First-principles data

LDA predicts that CoPd (R3̄m) (external pressure of 1.5 GPa) has a theoretical band gap of 0.0 eV. As measured, Pd0.5Co0.5 (alloy) at ambient pressure has a band gap of 0 eV (metallic, no gap).
PBEsol gives Au₂Ag₄Cl₅Br (P3m1) a theoretical band gap of 0.0 eV.
HSEsol gives ZrSiO₄ (Cmmm) a theoretical band gap of 3.0 eV. Measurements on ZrSiO4 (amorphous) find a band gap of 6.0 eV.
PBE gives Cd₅ZnSSe₅ (Pm) a theoretical band gap of 0.5 eV.
PBE0 gives ordered PbTe₀.₅S₀.₅ (P4̄m2) a theoretical band gap of 1.3 eV.
PBEsol predicts that ordered Zr₀.₅Ti₀.₅S₂ (P4̄m2) has a theoretical band gap of 0.2 eV.
MS2 gives Na₂AsF (P6̄m2) (external pressure of 5 GPa) a theoretical band gap of 0.0 eV.
LDA gives ordered ZnS₀.₅Se₀.₅ (Cm) a theoretical band gap of 1.4 eV.
PBE+D3(BJ) predicts that WSe3 (P-421m) (remark: doubtful: the gap is so narrow that the bands may be crossed or inverted) has a theoretical band gap of 0.1 eV.
GW (G0W0@PBE) gives 2H-AlN a theoretical band gap of 5.8 eV. Experimentally, it has a band gap of 6.2 eV (2H, 300 K).
vdW-DF-cx gives CuIr (P3̄m1) a theoretical band gap of 0.0 eV.
RPBE gives K₃NaCu₄Mo₄N₈ (I4̄m2) (external pressure of 4.5 GPa) a theoretical band gap of 0.0 eV.
r²SCAN gives Sc₂Ta₂Al₃GaSi₄ (C2) (-1% (001) biaxial strain) a theoretical band gap of 0.0 eV.
GLLB-SC predicts that Ba2TiSnO6 (Pmm2) has a theoretical band gap of 3.7 eV.
LDA predicts that ordered Ge₀.₂Si₀.₈C (I4̄m2) (+1.2% [110] uniaxial strain) has a theoretical band gap of 1.3 eV.
GW (G0W0@PBE) gives MoSSe (P6̄m2) a theoretical band gap of 1.0 eV. In the lab, MoSSe (P3m1) shows an optical gap of 1.78 eV (film, 1 layer, 0 K, photoluminescence of the neutral exciton).